DFT results

Compound & Symmetry & System & Method & Remark & Result & expt. \\
\hline
HfZrSi2O8 & C2/m & - & GGA-PBE & - & formation energy -2.87 eV/atom & - \\
β-silicon nitride & P6$_3$/m & started as P63 & non-SCC DFTB (tight binding) & - & volume 10.5 Å³/atom & volume = 10.39 Å³/atom (150 K, diffraction) \\
Mg$_2$Mn$_3$O$_5$ & C2/m & - & PBE+U & - & formation energy -2.40 eV/atom & - \\
PbCaO$_2$ & P$\bar{6}$m2 & - & GGA-PBE & - & calculated smallest direct gap 1.710 eV & - \\
NiAuGe$_2$ & Pmn2$_1$ & - & GGA-PBEsol & - & formation energy -0.10 eV/atom & - \\
zirconium titanate (ZrTiO$_4$) & I$\bar{4}$m2 & +2% biaxial strain in the (001) plane, other dimensions held & PET-OMat-S (machine-learned potential) & - & energy relative to the unstrained cell 13.26 meV/atom; mean in-plane stress, positive in tension 7.684 GPa & - \\
silver aluminate (AgAlO$_2$) & P3m1 & - & LDA & - & density 5.853 g/cm³; mean distance to the nearest neighbour 1.852 Å; lattice constant a 3.004 Å; lattice constant c 6.056 Å; mean distance from the Al site to its 4 nearest neighbours 1.795 Å & - \\
hafnium silicate (HfSiO$_4$) & Cmmm & at 3 GPa & GW (G0W0@PBE) & - & calculated smallest direct gap 3.792 eV & - \\
L21 Ru$_2$MnSn & - & - & GGA-PBEsol & not the ground state & net magnetic moment 0.77 μB/atom & - \\
Y$_5$Al$_3$N$_8$ & C2/m & on the lattice of Sc5Al3N8 & r²SCAN & - & mean distance to the nearest neighbour 2.107 Å; mean distance from the Y site to its 6 nearest neighbours 2.251 Å & - \\
SnGeBi$_4$Te$_8$ & - & free-standing 2D crystal, +0.75% uniaxial strain in its plane, at right angles to a shortest lattice vector & GGA-PBE & - & transverse strain in the plane -0.174 % & - \\
MoRu & P$\bar{6}$m2 & - & PET-OMat-S (machine-learned potential) & - & volume 14.7 Å³/atom & - \\
Pb$_3$HfSn$_2$O$_9$ & Cmmm & - & LAK & doubtful & mean electron effective mass 0.33 m_e & - \\
InSbPAs & Pmm2 & - & GGA-PBE & doubtful & mean Fermi velocity 6.393 10⁵ m/s & - \\
Mo$_3$C$_2$P & R32 & +1% biaxial strain in the (0001) plane & PET-OMat-S (machine-learned potential) & - & volume 12.0 Å³/atom & - \\
In4AlN4As & Imm2 & - & PET-OMat-S (machine-learned potential) & - & formation energy -0.14 eV/atom & - \\
GeSi9 & R3m & +3% biaxial strain in the (0001) plane & GFN1-xTB (tight binding) & - & mean electron effective mass 0.37 m_e & - \\
GaAlNP & Pmm2 & +2% biaxial strain in the (001) plane, other dimensions held & LDA & - & energy relative to the unstrained cell 9.975 meV/atom; mean in-plane stress, positive in tension 5.178 GPa & - \\
CoPt$_3$Ni$_2$Si$_3$ & P3m1 & - & r²SCAN & doubtful: it includes the strain energy of another functional's geometry & formation energy -0.30 eV/atom & - \\
LaCuTi$_2$O$_6$ & P4/mmm & - & MACE-MPA-0 (machine-learned potential) & - & volume 11.9 Å³/atom & - \\
sphalerite zinc telluride & - & - & GGA-PBE & - & shear modulus (Hill average) 22.50 GPa; Young's modulus (Hill average) 57.72 GPa; elastic constant C11 64.08 GPa; elastic constant C12 34.29 GPa; elastic constant C44 29.67 GPa & shear modulus = 23.4 GPa, Young's modulus = 61.1 GPa, C11 = 71.1 GPa (298 K), C12 = 40.7 GPa (cubic), C44 = 31.1 GPa (cubic, single crystal, 298 K) \\
CoNiSi$_4$ & R$\bar{3}$m & +1% biaxial strain in the (0001) plane & CHGNet 0.3.0 (machine-learned potential) & - & energy relative to the unstrained cell 1.857 meV/atom; mean in-plane stress, positive in tension 2.057 GPa & - \\
CaZrIr$_6$Si$_4$ & P6/mmm & - & GGA-PBEsol & doubtful: it includes the strain energy of another functional's geometry & formation energy -0.75 eV/atom & - \\
K$_2$TlScBr$_6$ & Fm$\bar{3}$m & - & GGA-PBE & - & volume 39.8 Å³/atom & - \\